DFT results

KCu2As (P4/nmm) by r2SCAN → net magnetic moment 0.00 μB/atom
YAl2B2 (I4/mmm) by r2SCAN → density 4.15 g/cm³, cohesive energy 5.04 eV/atom, states at Fermi level 0.317 per eV per atom
Be2ZrN2 (P-3m1) by r2SCAN+rVV10 → net magnetic moment 0.00 μB/atom
NaLi2Cl3 (Cmc21) by r2SCAN → calculated least direct gap 5.97 eV
CaZnBeN2 (Fmmm) by r2SCAN → formation energy -0.73 eV/atom
potassium thiocyanate (Ima2) by r2SCAN, static, by perturbation theory → powder-averaged static d 1.58 pm/V, largest static d for like polarisations 2.76 pm/V
Pb3GeO5 (P21) by r2SCAN → volume 17.2 Å³/atom; vs expt.: volume 16.69 Å³/atom (diffraction)
Cs2(NH2)F (Cm) by r2SCAN+rVV10 → density 4.04 g/cm³, energy above competing phases 22 meV/atom, cohesive energy 3.23 eV/atom
Ta3N4 (Pm-3m) by PBEsol → density 12.86 g/cm³, states at Fermi level 0.22 per eV per atom
LiMnP (R-3m) by r2SCAN → density 3.14 g/cm³, energy above competing phases 25 meV/atom, cohesive energy 3.47 eV/atom; vs expt.: LiMnP (LiMnP type, P4/nmm): density 3.05 g/cm³ (measured density)
Nb3Co3Sb4 (I-43d) by r2SCAN+rVV10 → volume 17.1 Å³/atom
LaPdSi (P-6m2) by anisotropic Eliashberg theory in PBEsol → superconducting temperature by anisotropic Eliashberg theory 7.6 K